Simulation summary

* wolframite-type MgWO4 (P2/c): HISS calculated max. energy gap near E_F 5.823 eV, calculated E_LUMO − E_HOMO 5.823 eV; vs experimental value: band gap = 4.06 eV (wolframite, direct, optical absorption)
* Al5As2Sb3 (R3m): AM05 calculated max. energy gap near E_F 0.587 eV, calculated E_LUMO − E_HOMO 0.587 eV
* As3Ga5InSb3 (P1), Zn substitutional on Ga (Zn_Ga) (site 4 of 5), sublattice concentration 1/20: HSE06 calculated max. energy gap near E_F 0.548 eV, calculated E_LUMO − E_HOMO 0.000 eV
* Ga5In3Se4Te4 (Pm), neutral antisite Se on the Te sublattice (Se_Te) (site 4 of 4), supercell of 32 atoms: PBE0+SOC calculated max. energy gap near E_F 1.719 eV, calculated E_LUMO − E_HOMO 1.719 eV
* Föppl-structure LiO, Cr substitutional on Li (Cr_Li) (site 1 of 2), sublattice concentration 1/36: r2SCAN+rVV10 calculated max. energy gap near E_F 0.674 eV, calculated E_LUMO − E_HOMO 0.000 eV; vs experimental value: undoped LiO (P63/mmc): optical gap = 3.0 eV (powder, 295 K, UV/Vis diffuse reflectance)
* wurtzite-stannite CdCu2S4Si, Ge substitutional on S (Ge_S) (site 3 of 3), 12.5% Ge-doped: DD-RSH-CAM (remark: doubtful) calculated max. energy gap near E_F 1.045 eV, calculated E_LUMO − E_HOMO 1.045 eV; vs experimental value: undoped CdCu2S4Si (orthorhombic, Pmn21): band gap = 2.45 eV
* monoclinic wolframite NbO4Sc, Er substitutional on Sc (Er_Sc), sublattice concentration 1/4: HSE06 (remark: doubtful) calculated max. energy gap near E_F 5.144 eV; vs experimental value: undoped NbO4Sc (monoclinic wolframite-type, P2/c): band gap = 4.8 eV (powder, UV-vis diffuse reflectance)
* monoclinic Nb2O6Sr, S substitutional on O (S_O) (site 5 of 6), sublattice concentration 1/24: RS-DDH calculated max. energy gap near E_F 3.515 eV, calculated E_LUMO − E_HOMO 3.515 eV; vs experimental value: undoped Nb2O6Sr (P21/c): band gap = 4.18 eV (powder, UV-vis diffuse reflectance absorption edge)
* Ag2O4Se (Fddd), Li substitutional on Ag (Li_Ag), sublattice concentration 1/8: HSE06 calculated max. energy gap near E_F 2.291 eV, calculated E_LUMO − E_HOMO 2.291 eV
* S2Sb (C2/m), Te substitutional on S (Te_S) (site 1 of 4), 12.5% Te-doped: HSE06+D3 calculated max. energy gap near E_F 1.470 eV, calculated E_LUMO − E_HOMO 1.470 eV
* Bi2ClS4Sc (C2/m), P substitutional on S (P_S) (next to 1 Bi and 2 Sc), sublattice concentration 1/12: HSE06 calculated max. energy gap near E_F 2.121 eV, calculated E_LUMO − E_HOMO 0.000 eV
* Ag2S3SeSnSr (P1): DD-r2SCANH calculated max. energy gap near E_F 1.357 eV, calculated E_LUMO − E_HOMO 1.357 eV
* ZrRhSb (F-43m): HSE06 calculated max. energy gap near E_F 1.589 eV, calculated E_LUMO − E_HOMO 1.589 eV
* Ga3In3N8Sc2 (P3m1): HSE06 calculated max. energy gap near E_F 1.643 eV, calculated E_LUMO − E_HOMO 1.643 eV
* Se3SrZr (Pnma), Cl substitutional on Se (Cl_Se) (next to 3 Zr), sublattice concentration 1/24: HSE06 calculated max. energy gap near E_F 0.697 eV, calculated E_LUMO − E_HOMO 0.000 eV
* AlNb2O8Sc (Cm): PBEsol calculated max. energy gap near E_F 3.277 eV, calculated E_LUMO − E_HOMO 3.277 eV